First-principles data

[PBE+D3(BJ)] Mo3ReS8 in No. 25, uniaxially strained by -1% along [100]: average volume per atom = 17.0 A^3/atom
[MACE-MPA-0 (machine-learned potential)] Ba2ZrTiO6 in No. 25, pressurized to 6 GPa: average volume per atom = 13.9 A^3/atom
[DFT (PBEsol)] MnFe2Ni5 in No. 21, +1% (001) biaxial strain: average volume per atom = 11.0 A^3/atom
[DFT (PBE)] Te2SO9 in No. 65: average volume per atom = 13.6 A^3/atom
[CHGNet 0.3.0 (machine-learned potential)] HfWO5 in Pm, +1.5% biaxial strain in the (100) plane: average volume per atom = 14.5 A^3/atom
[MACE-MPA-0 (machine-learned potential)] MgZn3O4 in No. 6: average volume per atom = 12.3 A^3/atom
[SevenNet-0 (machine-learned potential)] HgZnSn2O6 in No. 146: average volume per atom = 12.9 A^3/atom
[EAM (force field)] Al in Fm-3m: average volume per atom = 16.6 A^3/atom; vs experiment: volume 16.41 Å³/atom (diffraction)
[DFT (PBEsol)] Ti2RuFeO6 in No. 146, pressurized to 1.5 GPa: average volume per atom = 9.5 A^3/atom
[DFT (PBEsol)] MoSnS4 in No. 65: average volume per atom = 20.8 A^3/atom
[SevenNet-l3i5 (machine-learned potential)] ZnS in No. 156: average volume per atom = 20.2 A^3/atom; vs experiment: ZnS (16-layer polytype, P63mc): volume 19.78 Å³/atom (diffraction)
[Tersoff (force field)] 6H-SiC, P63mc starting geometry (form 1): average volume per atom = 10.1 A^3/atom; vs experiment: volume 10.36 Å³/atom (6-layer polytype, diffraction)